Calculated properties

Task: estimate the TPSS result for a P_N center (site 1 of 4) in AlScN₂ (C2/m, no. 12) (1/16 substitution).
Answer: theoretical maximum gap around the Fermi energy 0.652 eV and theoretical HOMO-LUMO gap 0.652 eV

Task: estimate the HSE06 result for a Br_S center (site 2 of 2) in AgYS₂ (P2₁2₁2₁, no. 19) (1/16 substitution).
Answer: theoretical maximum gap around the Fermi energy 2.331 eV and theoretical HOMO-LUMO gap 0.000 eV

Q: What does DD-PBE0 give for SnBePAs (I2₁2₁2₁, no. 24)?
A: The theoretical maximum gap around the Fermi energy is 1.244 eV and the theoretical HOMO-LUMO gap is 1.244 eV.

Task: estimate the HISS result for O substituting for F (site 2 of 6) in a sheet of ZnBi2F12 (8.33% O) (remark: doubtful).
Answer: theoretical maximum gap around the Fermi energy 5.174 eV

Task: estimate the HSE06 result for Ga₈PAs₇ (Cmm2, no. 35).
Answer: theoretical maximum gap around the Fermi energy 1.532 eV and theoretical HOMO-LUMO gap 1.532 eV

Q: What does LDA give for Ga4Al3As7 (R3)?
A: The theoretical maximum gap around the Fermi energy is 0.934 eV and the theoretical HOMO-LUMO gap is 0.934 eV.

Q: What does LC-ωPBE give for a N_O center (site 2 of 2) in CuAsO₄ (C2/c, no. 15) (N doping level: 6.25%)?
A: The theoretical maximum gap around the Fermi energy is 7.716 eV, the theoretical HOMO-LUMO gap is 7.716 eV, the total magnetic moment per cell is 1 μ_B and the largest on-site spin moment is 0.797 μ_B.

Q: What does CAM-B3LYP give for Se substituting for Te in stannite Cu2HgSiTe4 (I-42m) (1 in 16)?
A: The theoretical maximum gap around the Fermi energy is 3.374 eV and the theoretical HOMO-LUMO gap is 3.374 eV.

Measurements on Ga2Te5 (I4/m) find a smallest direct gap of 1.36 eV (film, optical absorption corrected for scattering).
Task: estimate the HSE06 result for Zn substituting for Ga in Ga2Te5 (I4/m) (25% Zn).
Answer: theoretical maximum gap around the Fermi energy 1.343 eV and theoretical HOMO-LUMO gap 0.000 eV

Task: estimate the AM05 result for a Pd_Ag center in AgAuF₆ (P312, no. 149) (1/6 substitution).
Answer: theoretical maximum gap around the Fermi energy 0.471 eV and theoretical HOMO-LUMO gap 0.000 eV

Q: What does B3LYP give for N substituting for O (next to 2 H) in H2FePO5 (C2/c) (3.33% N) (remark: not the ground state)?
A: The theoretical maximum gap around the Fermi energy is 1.819 eV, the theoretical HOMO-LUMO gap is 1.819 eV, the total magnetic moment per cell is 29 μ_B and the largest on-site spin moment is 4.119 μ_B.

Task: estimate the HSE06 result for a N_S center (site 4 of 4) in PdK₄P₂S₈ (P-1, no. 2) (1/16 substitution).
Answer: theoretical maximum gap around the Fermi energy 1.962 eV, theoretical HOMO-LUMO gap 1.962 eV, total magnetic moment per cell 1 μ_B and largest on-site spin moment 0.492 μ_B

Task: estimate the LDA result for InGa2P3 (R3).
Answer: theoretical maximum gap around the Fermi energy 0.795 eV and theoretical HOMO-LUMO gap 0.795 eV

Q: What does BEEF-vdW give for a P_C center (site 4 of 4) in GeSi₃C₃Sn (C2, no. 5) (1/12 substitution)?
A: The theoretical maximum gap around the Fermi energy is 0.466 eV and the theoretical HOMO-LUMO gap is 0.000 eV.

Q: What does PBEsol give for a neutral Cd_Zn center (site 5 of 5) in Zn₅Cd₂MgO₈ (Pm, no. 6) (32-atom simulation cell)?
A: The theoretical maximum gap around the Fermi energy is 0.241 eV and the theoretical HOMO-LUMO gap is 0.241 eV.

In the lab, GaTe0.5Se0.5 (alloy, monoclinic, C2/m) shows a band gap of 1.8 eV (nanostructure, photoluminescence).
Q: What does HSE06+D3(BJ) give for Ga₂TeSe (P-6m2, no. 187)?
A: The theoretical maximum gap around the Fermi energy is 0.777 eV and the theoretical HOMO-LUMO gap is 0.777 eV.

Q: What does r2SCAN+D3(BJ) give for a neutral V_Li center (site 2 of 2) in ZrLi₂Rb₂Te₄ (C2, no. 5) (36-atom simulation cell) (remark: doubtful: the moment doesn't fit the electron count, so bands are partly filled on this k-mesh)?
A: The theoretical maximum gap around the Fermi energy is 1.882 eV and the theoretical HOMO-LUMO gap is 0.000 eV.

Task: estimate the HSE06 result for a neutral V_Sn center in a sheet of SnInSe₃ (30-atom simulation cell) (remark: doubtful: the run may have ended in a false, metastable or unconverged electronic or spin state).
Answer: theoretical maximum gap around the Fermi energy 1.502 eV and theoretical HOMO-LUMO gap 0.000 eV

Task: estimate the HSE06 result for a neutral V_In center (site 2 of 3) in GaIn₆ScN₈ (C2/m, no. 12) (32-atom simulation cell).
Answer: theoretical maximum gap around the Fermi energy 0.291 eV, theoretical HOMO-LUMO gap 0.000 eV, total magnetic moment per cell 3 μ_B and largest on-site spin moment 0.397 μ_B

Q: What does HSE06 give for ZrV₂MgO₆ (R3, no. 146) (remark: doubtful)?
A: The theoretical maximum gap around the Fermi energy is 2.230 eV.

Task: estimate the vdW-DF-cx result for InScN₂ (P3m1, no. 156).
Answer: theoretical maximum gap around the Fermi energy 1.262 eV and theoretical HOMO-LUMO gap 1.262 eV

In the lab, undoped HfO2 (phase not stated) shows a band gap of 5.8 eV (approximate value).
Q: What does HSE06 give for a Cu_Hf center in cotunnite HfO₂ (Pnma, no. 62) (Cu doping level: 25%)?
A: The theoretical maximum gap around the Fermi energy is 3.305 eV, the theoretical HOMO-LUMO gap is 0.366 eV, the total magnetic moment per cell is 1 μ_B and the largest on-site spin moment is 0.664 μ_B.

When undoped W2ZrO8 (P213) is measured, the band gap is 4.0 eV.
Task: estimate the HSE06 result for a Hf_Zr center in W₂ZrO₈ (Pmn2₁, no. 31) (1/4 substitution).
Answer: theoretical maximum gap around the Fermi energy 5.044 eV and theoretical HOMO-LUMO gap 5.044 eV

Task: estimate the r2SCAN result for an As_P center (site 1 of 8) in Al₃Ga₃B₂P₈ (R3m, no. 160) (1/24 substitution).
Answer: theoretical maximum gap around the Fermi energy 0.999 eV and theoretical HOMO-LUMO gap 0.999 eV